First-principles data

Formula & Space group & System & Functional & Remark & Result & observed \\
\hline
BiSbCl & Cm & - & DFT (LDA) & doubtful: it includes the strain energy of another functional's geometry & E_form -0.39 eV/atom & - \\
Ga₂PAs & P3m1, No. 156 & +4.5% (0001) biaxial strain & GFN1-xTB (tight binding) & - & E_strain 35.17 meV per atom; average in-plane stress (σxx + σyy)/2 (tensile > 0) 5.038 GPa & - \\
4H-SiC & P63mc & started as P63mc (form 2) & DFT-PBEsol & - & total energy with respect to the P63mc structure (form 1) -0.12 meV per atom & - \\
SnSi₂CGe₂ & P3m1, No. 156 & - & PBE+SOC & - & density of states N(E) averaged over approximately EF ± 0.2 eV 0.271 states/eV per atom & - \\
GeBi2Te4 & R-3m & at 3 GPa & GFN1-xTB (tight binding) & - & volume per atom 27.1 Å³/atom & GeBi2Te4 (R-3m) at ambient pressure: volume 29.61 Å³/atom (diffraction) \\
Ga₃AlAs₄ & Amm2, No. 38 & pressure: 1.5 GPa & DFT-PBEsol & - & theoretical Eg (direct) 0.772 eV & Ga0.75Al0.25As (alloy, F-43m): band gap 1.81 eV (film, 300 K, direct, reflectivity) \\
sulvanite-type Cu₃TaSe₄ & P-43m, No. 215 & uniaxial strain ε = +1.6% along [111] & r²SCAN+D3(BJ) & - & reciprocal of the direction-averaged inverse hole effective mass 0.649 m₀; E_strain 0.964 meV per atom; applied uniaxial stress (σ > 0 for tension) 0.876 GPa & - \\
BaSrZr₂O₆ & Pmm2, No. 25 & - & PET-OMat-S (machine-learned potential) & - & volume per atom 14.9 Å³/atom & - \\
HfTeO4 & Cmmm & - & MACE-MPA-0+D3(BJ) (machine-learned potential) & without LO-TO splitting & top zone-centre optical mode 659 1/cm & - \\
MgScAlO₄ & R3m, No. 160 & uniaxial strain ε = -0.8% along [11-20] & DFT-PBEsol & - & volume per atom 10.7 Å³/atom & - \\
LiAg₂H₆ & P321, No. 150 & -1.5% (10-10) biaxial strain & DFT (LDA) & - & volume per atom 8.4 Å³/atom & - \\
cubic CsPbBr₃ & Pm-3m, No. 221 & - & GW (G0W0@PBE) & - & theoretical band gap Eg 2.63 eV & - \\
Sr₂RuSnO₆ & P4/mmm, No. 123 & - & DFT-HSE06 & - & net spin moment 0.20 μB/atom & - \\
Mg₃Zn₅O₈ & Cm, No. 8 & - & rigid-ion Morse (force field) & - & volume per atom 11.8 Å³/atom & - \\
Na2TaNbO6 & Amm2 & +1.6% uniaxial strain along [010] & DFT-PBE & - & unit-cell parameter a 7.882 angstrom; lattice constant b 5.727 angstrom; lattice parameter c 5.653 angstrom; crystal density 5.411 g cm⁻³; avg. NN distance rNN 2.035 angstrom; shortest Ta–X distance (X in the first shell) 1.932 angstrom & - \\
K₂PbClF₆ & Fm-3m, No. 225 & - & DFT (LDA) & - & volume per atom 19.1 Å³/atom & - \\
BaCo₂Bi₂O & P4/mmm, No. 123 & -2.25% (001) biaxial strain & DFT-PBE & - & volume per atom 22.3 Å³/atom & - \\
ScGa₂N₃ & Imm2, No. 44 & - & DFT-PBEsol & - & incompressibility 170 GPa & - \\
ZnF₂ & Pbcn, No. 60 & - & DFT-r2SCAN & - & theoretical Eg (direct) 4.350 eV & ZnF2 (P42/mnm): band gap 7.0 eV \\
Ge2HfZrO6 & P4mm & - & SevenNet-0 (machine-learned potential) & - & E_form -2.32 eV/atom & - \\
Hg₃Zn₅S₈ & Pm, No. 6 & uniaxial strain ε = +1% along [010] & DFT (LDA) & - & longest Hg–X distance (X = first-shell neighbor) 2.513 angstrom; ⟨ε⊥⟩ -0.333 % & - \\
InGaCdO₄ & R3m, No. 160 & - & PET-OMat-S+D3(BJ) (machine-learned potential) & - & volume per atom 13.1 Å³/atom & - \\
HfMoN₂ & P-3m1, No. 164 & P-3m1 configuration, 25% heteroatomic pairs & SCAN & doubtful: it includes the strain energy of another functional's geometry & energy relative to the P3m1 ordering -13.80 meV per atom & - \\
hexagonal BaCl₂ & - & - & HSE06@PBE & - & theoretical band gap Eg 5.85 eV & - \\